crystal	space group	system	measured	theory	result
Eu3In2P4	Pnnm	-	volume = 25.59 Å³/atom (90 K, diffraction)	BEEF-vdW	volume 26 Å³/atom
ScAu2	I4/mmm	-	formation enthalpy = -250.2 kJ/mol (high-temperature direct synthesis calorimetry)	PET-OMat (a learned potential that was trained on PBE), at its own relaxed structure and not DFT's	formation energy -0.8 eV/atom
HoAu2	I4/mmm	-	volume = 20.15 Å³/atom (diffraction)	DFT (PBE)	volume 21 Å³/atom
monoclinic potassium chlorate	P21/m	-	volume = 17.05 Å³/atom (diffraction)	BLYP	volume 20 Å³/atom
CsCl-type thallium chloride	-	-	formation enthalpy = -204 kJ/mol (CsCl type)	HSE06 hybrid DFT	formation energy -1.0 eV/atom
rock-salt ZrC	Fm-3m	on the r2SCAN structure	-	mTASK	computed band gap 0.0 eV
hausmannite (manganese(II,III) oxide)	-	-	-	HSE06 hybrid DFT	computed band gap 2.9 eV
hcp magnesium	P63/mmc	-	C33 = 61.64 GPa (single crystal, 298 K, adiabatic, ultrasonic pulse), C44 = 16.39 GPa (hcp, single crystal, 298 K), C66 = 16.8 GPa (hcp, single crystal, from (c11-c12)/2)	r2SCAN+rVV10	elastic constant C33 76.6 GPa; elastic constant C44 23.0 GPa; elastic constant C66 19.9 GPa